With DFT (PBEsol), we obtain for a sheet of SbScSe₂Te (remark: without LO-TO splitting) a highest zone-center phonon frequency of 255 cm⁻¹.

Calculations on La₂InAl₂Sb (#44) with DFT (PBE) (remark: without LO-TO splitting) yield a highest zone-center phonon frequency of 334 cm⁻¹.

With DFT-LDA, we obtain for a sheet of Ge₂PBr (in-plane εxx = εyy = +1%) (remark: without LO-TO splitting) a highest zone-center phonon frequency of 376 cm⁻¹.

Calculations on ordered Hf₀.₅Ti₀.₅O₂ (#115) with SevenNet-l3i5 (machine-learned potential) (remark: without LO-TO splitting) yield a highest zone-center phonon frequency of 688 cm⁻¹.

With MACE-MPA-0 (machine-learned potential), we obtain for Pb₃HfNb₂O₉ (#65) (remark: without LO-TO splitting) a highest zone-center phonon frequency of 634 cm⁻¹.

With r2SCAN meta-GGA, we obtain for HfTiS4 (P21/m) (remark: without LO-TO splitting) a highest zone-center phonon frequency of 361 cm⁻¹.

With MACE-MPA-0 (machine-learned potential), we obtain for Bi2O2Se (I4/mmm) (-0.8% biaxial strain in the (001) plane) (remark: without LO-TO splitting) a highest zone-center phonon frequency of 427 cm⁻¹.

With PBEsol+D3(BJ), we obtain for In₅AlP₆ (#156) (remark: without LO-TO splitting) a highest zone-center phonon frequency of 442 cm⁻¹.

With PBEsol+D3, we obtain for ordered Cd₀.₅Zn₀.₅F₂ (#65) (pressure: 12 GPa) (remark: without LO-TO splitting) a highest zone-center phonon frequency of 594 cm⁻¹.

With GFN1-xTB (tight binding), we obtain for In₅NAs₄ (#160) (remark: without LO-TO splitting) a highest zone-center phonon frequency of 431 cm⁻¹.

In the lab, Ge0.25Si0.75 (diamond-type random alloy, Fd-3m) shows a highest zone-centre phonon of 502 cm⁻¹ (film, 300 K, Raman scattering). With PET-OMAD-S (machine-learned potential), we obtain for ordered Ge₀.₂₅Si₀.₇₅ (#160) (remark: without LO-TO splitting) a highest zone-center phonon frequency of 488 cm⁻¹.

Calculations on FeCo₂Pd (#10) with EAM (force field) (remark: without LO-TO splitting) yield a highest zone-center phonon frequency of 282 cm⁻¹.

As measured, unstrained MgS (Fm-3m) has a highest zone-centre phonon of 240 cm⁻¹ (infrared spectroscopy). Calculations on rock-salt MgS (#225) (-2% isotropic strain within the (001) plane) with DFT (PBEsol) (remark: without LO-TO splitting) yield a highest zone-center phonon frequency of 289 cm⁻¹.

With DFT (PBEsol), we obtain for wurtzite CuH (+1% isotropic strain within the (101̄0) plane) (remark: without LO-TO splitting) a highest zone-center phonon frequency of 1182 cm⁻¹.

In experiments on unstrained Zn (hcp, P63/mmc), the highest zone-centre phonon is 4.57 THz, or 152 cm⁻¹ (80 K, Γ3+ mode). With r2SCAN meta-GGA, we obtain for hexagonal close-packed Zn (+2.25% isotropic strain within the (112̄0) plane) (remark: without LO-TO splitting) a highest zone-center phonon frequency of 133 cm⁻¹.

With r2SCAN meta-GGA, we obtain for B₃PAs₂ (#44) (+0.8% isotropic strain within the (100) plane) (remark: without LO-TO splitting) a highest zone-center phonon frequency of 762 cm⁻¹.

With DFT (PBEsol), we obtain for Hg₃SeTe₂ (#44) (in the unit cell of Cd₃SeTe₂) (remark: without LO-TO splitting) a highest zone-center phonon frequency of 169 cm⁻¹.

With r2SCAN meta-GGA, we obtain for zinc-blende TaN (remark: without LO-TO splitting) a highest zone-center phonon frequency of 365 cm⁻¹.

With SevenNet-l3i5 (machine-learned potential), we obtain for LaAu (Cmcm) (at 0.5 GPa) (remark: without LO-TO splitting) a highest zone-center phonon frequency of 104 cm⁻¹.

Calculations on NaLuBiI (#123) with DFT (PBE) (remark: doubtful; without LO-TO splitting) yield a highest zone-center phonon frequency of 166 cm⁻¹.

Calculations on In2GaAl3N6 (P3m1) with DFT (PBE) (remark: without LO-TO splitting) yield a highest zone-center phonon frequency of 788 cm⁻¹.

Calculations on ordered W₀.₅Mo₀.₅ (#65) (+0.75% isotropic strain within the (010) plane) with EAM (force field) (remark: without LO-TO splitting) yield a highest zone-center phonon frequency of 260 cm⁻¹.

With PET-OMat-S (machine-learned potential), we obtain for ordered NiGe₀.₃₇₅Si₀.₆₂₅ (#8) (remark: without LO-TO splitting) a highest zone-center phonon frequency of 384 cm⁻¹.

Calculations on HfSnO₄ (#65) with CHGNet 0.3.0+D3(BJ) (machine-learned potential) (remark: without LO-TO splitting) yield a highest zone-center phonon frequency of 709 cm⁻¹.